First-principles data

Compound & Space group & System & Functional & Volume [Å³/atom] & expt. \\
\hline
tetragonal InSc2AlN4 & No. 115 & - & MACE-MPA-0 (machine-learned potential) & 13.8 & - \\
Zr3Ag4Ge2 & P-62m & -2% biaxial strain in the (0001) plane & PBE & 18.7 & - \\
ZnO & - & - & PBE+D3(BJ) & 12.2 & volume 11.80 Å³/atom (diffraction) \\
marcasite-type CoSb2 & - & - & PBEsol & 19.6 & - \\
V5CN4 & R-3m & at 3 GPa & PBEsol & 8.4 & - \\
PbZnSTe & Pmmn & - & PBE & 26.4 & - \\
rhombohedral Ru3Pb2Se2 & No. 166 & - & AM05 & 18.9 & - \\
orthorhombic Fe3AuNi8 & No. 47 & - & PBEsol & 11.2 & - \\
RuIr2NbO8 & Cmm2 & +0.5% biaxial strain in the (001) plane & SevenNet-l3i5 (machine-learned potential) & 11.3 & - \\
TiTa3Co8 & P3m1 & -0.75% uniaxial strain along [0001] & EAM (force field) & 13.0 & - \\
tetragonal Cr4SiSb2 & No. 140 & - & PBE & 15.7 & - \\
hexagonal Be2YN2Cl & No. 187 & - & PET-MAD-S 1.6+D3(BJ) (machine-learned potential) & 11.6 & - \\